DFT results

GeSiO4 (space group Cmmm), +2.25% shear strain between [001] and [100] by PBE+D3(BJ) → calculated smallest direct gap 2.600 eV
AuAlTe<sub>2</sub> (space group R-3m, #166) by LDA+SOC → calculated band gap 0.00 eV
ScIn3O6 (space group R3), -1.5% biaxial strain in the (0001) plane by GGA-PBEsol → strain normal to the (0001) plane 1.638 %
Ti2CN (space group Pmmn), +1.6% uniaxial strain along [010] by PET-OMat-S (machine-learned potential) → volume 10.0 Å³ per atom
TlInP<sub>2</sub> (space group R3m, #160) by GGA-PBE (remark: without LO-TO splitting) → top optical phonon 298 cm⁻¹
HfSnGe<sub>2</sub>O<sub>8</sub> (space group I-4m2, #119) by DFT-LDA (remark: doubtful: it includes the strain energy of another functional's geometry) → energy of formation -2.34 eV per atom
K<sub>3</sub>PBr<sub>6</sub> (space group Fm-3m, #225) by B3LYP → calculated smallest direct gap 3.750 eV
Pb<sub>3</sub>Hg<sub>3</sub>S<sub>3</sub>TeSe<sub>2</sub> (space group P31m, #157) by PET-OMAD-S (machine-learned potential) → lowest optical phonon at the zone centre (negative if imaginary) 10.57 cm⁻¹
W<sub>2</sub>Se<sub>3</sub>Te (space group P3m1, #156), (0001) biaxial strain, ε<sub>∥</sub> = +1%, ε<sub>⊥</sub> = 0 by r2SCAN meta-GGA → hole mass (harmonic mean over directions) 0.925 m_e
wurtzite InN (space group P63mc) by PBE+D3(BJ) (remark: doubtful) → elastic constant C44 45.66 GPa, Poisson's ratio (Hill average) 0.316, Vickers hardness (empirical estimate) 7.826 GPa, longitudinal speed of sound in a polycrystal 5.371 km/s, transverse speed of sound in a polycrystal 2.785 km/s, elastic Debye temperature 368.2 K [experiment: Vickers hardness = 11.2 GPa, Debye temperature = 660 K (298 K); InN (P63mc): C44 = 55 GPa (film, grazing-incidence inelastic x-ray scattering)]
manganese(II) fluoride, two-dimensional (2D) nanosheet by GGA-PBE → mean distance to the nearest neighbour 2.156 Å, height between the outermost atoms 1.927 Å, lattice constant a 3.342 Å, mean distance from the F site to its 3 nearest neighbours 2.156 Å
CdZnTe<sub>2</sub> (space group R3m, #160), -1.2% biaxial strain parallel to (0001) by PET-OMat-S (machine-learned potential) → lowest optical phonon at the zone centre (negative if imaginary) 33.22 cm⁻¹
HfTi<sub>3</sub>O<sub>8</sub> (space group P2, #3), +2% [001] uniaxial strain by GGA-PBEsol → calculated smallest direct gap 2.671 eV
Be<sub>3</sub>ZnO<sub>4</sub> (space group I-42m, #121), +0.5% biaxial strain parallel to (001) by PET-MAD-S 1.6 (machine-learned potential) → volume 8.0 Å³ per atom
aluminum nitride (space group P6<sub>3</sub>/mmc, #194) by DFT-LDA (remark: doubtful: it includes the strain energy of another functional's geometry) → energy of formation -1.26 eV per atom [experiment: AlN (wurtzite, P63mc): formation enthalpy = -318.4 kJ/mol (300 K)]
Zn<sub>2</sub>SSe (space group R3m, #160) by PET-OMAD-S (machine-learned potential) → volume 20.8 Å³ per atom